lacunar spinel V₄GaS₈ in F-43m, No. 216; PBE+D3; calculated bandgap energy: 0.0 eV [experiment: band gap 0.2 eV (single crystal, 300 K, extrapolation of the optical conductivity edge)]
Ti₂Sm₂O₅S₂ in I4/mmm, No. 139; r²SCAN0 (remark: 4f levels left out); calculated bandgap energy: 3.0 eV [experiment: band gap 2.0 eV (approximate value)]
monoclinic bismuth(III) oxide, structure from r2SCAN relaxation; an optimally tuned hybrid with spin-orbit coupling; calculated bandgap energy: 3.3 eV [experiment: band gap 2.85 eV (α, monoclinic)]
K₂Mn(SO₄)₂·2H₂O in P-1, No. 2; HSE06 hybrid DFT; calculated bandgap energy: 5.9 eV
AsSeI in P2₁/c, No. 14, geometry optimized at the r²SCAN+rVV10 level; HSE06 hybrid DFT; calculated bandgap energy: 2.0 eV
altaite (lead telluride), geometry optimized at the r²SCAN+rVV10 level; r²SCAN0; calculated bandgap energy: 1.9 eV [experiment: band gap 0.31 eV (cubic, 298 K)]
silver molybdate in Fd-3m, No. 227; HSE06 hybrid DFT; calculated bandgap energy: 3.6 eV [experiment: optical gap 3.38 eV (the highest of five samples, the lowest being 3.30 eV, at an unstated temperature, by diffuse reflectance, on a powder)]
B20 osmium monosilicide; r²SCANh; calculated bandgap energy: 1.1 eV [experiment: band gap 0.34 eV (cubic)]